formula	space group	system	functional	remark	result	observed
hexagonal CoSe	P63/mmc	-1.2% strain applied along the [0001] axis	LDA	-	density of states within about 0.2 eV of the Fermi level 0.916 states/eV per atom	-
Ba2ZrTiO6	Fm-3m	-1% uniaxial strain along [110]	AM05	-	volume 14 Å³ per atom	-
orthorhombic ordered Zr0.25Ti0.75Si2	C222	+1.5% (001) biaxial strain	PET-OMAD-S (machine-learned potential)	-	volume 15 Å³ per atom	-
cubic Li2AuGa	F-43m	-	PBEsol+D3(BJ)	-	density of states within about 0.2 eV of the Fermi level 0.282 states/eV per atom; mean Fermi velocity 10.70 10⁵ m/s	-
trigonal MgZn2S2Se	P3m1	-	PBE	-	hole mass (harmonic mean over directions) 0.355 m_e; shear modulus (Hill average) 24.85 GPa; Young's modulus (Hill average) 65.54 GPa; elastic constant C11 101.2 GPa; elastic constant C12 42.64 GPa	-
hexagonal LaZnTl	P63/mmc	-	PBE	-	volume 27 Å³ per atom	-
cubic Ba2HfRuO6	Fm-3m	+0.75% strain applied along the [001] axis	r²SCAN	-	volume 14 Å³ per atom	-
tetragonal Mg2CoZnO4	P4mm	lattice parameters set to Mg2CdZnO4 values	PBEsol	-	magnetic moment 0.4 μB per atom	-
FeNi4	C2/m	-	PBE	-	density of states within about 0.2 eV of the Fermi level 1.262 states/eV per atom; spin polarisation near the Fermi level -73.67 %; largest spin moment on one atom 2.704 μB	-
Zr2CSn MAX phase	-	+1.5% (0001) biaxial strain, out-of-plane dimension fixed	revTPSS	-	calculated band gap 0.0 eV	-
tetragonal ordered Hf0.5Ti0.5O2	I-4m2	+1.5% (110) biaxial strain, out-of-plane dimension fixed	LDA	-	mean distance to the nearest neighbour 1.982 Å; shortest distance from Ti to its first shell of neighbours 1.969 Å; longest distance from Ti to its first shell of neighbours 1.980 Å	-
L10 NiCu	P4/mmm	-	revPBE	doubtful: it includes the strain energy of another functional's geometry	formation energy 0.1 eV per atom	-
LiZn	R-3m	at 6 GPa	PBEsol	-	volume 13 Å³ per atom	LiZn (Fd-3m) at ambient pressure: volume 15.14 Å³/atom (diffraction)
GaIn2N3	P3m1	-	PBEsol	-	volume 14 Å³ per atom	-
rhombohedral Sc2Se2Te	R3m	-1% (0001) biaxial strain	PBE+D3(BJ)	-	lowest optical phonon at the zone centre (negative if imaginary) 63.55 cm⁻¹	-
orthorhombic ordered Hf0.75Zr0.25N	Imm2	-	TPSS	doubtful: it includes the strain energy of another functional's geometry	formation energy -1.8 eV per atom	-
AuBiF4	Cmmm	-	r²SCAN	-	volume 19 Å³ per atom	-
orthorhombic BaEuAl8	Cmmm	-	PET-OMat-S (machine-learned potential)	without LO-TO splitting	highest zone-center phonon 361 cm⁻¹	-
trigonal In5AlP4As2	P3m1	-1% (0001) biaxial strain	MACE-MPA-0 (machine-learned potential)	-	volume 26 Å³ per atom	-
orthorhombic IrPt	Cmmm	-	PBEsol	-	formation energy 0.2 eV per atom	-
rhombohedral TaWMoN3	R3	-	PBEsol	-	density 13.61 g/cm³; mean distance to the nearest neighbour 2.182 Å; lattice constant a 4.987 Å; lattice constant c 8.544 Å; mean distance from the N site to its 6 nearest neighbours 2.189 Å	-
tetragonal SrVSb2	I4/mmm	+1% (110) biaxial strain	PBEsol	-	magnetic moment 0.0 μB per atom	-
cubic RuSi2	Fm-3m	lattice parameters set to NiSi2 values	r2SCAN+rVV10	-	density of states within about 0.2 eV of the Fermi level 0.577 states/eV per atom; mean Fermi velocity 6.684 10⁵ m/s	-
cubic ordered Al0.75Ga0.25P	P-43m	-	PBEsol	-	hole mass (harmonic mean over directions) 0.308 m_e	-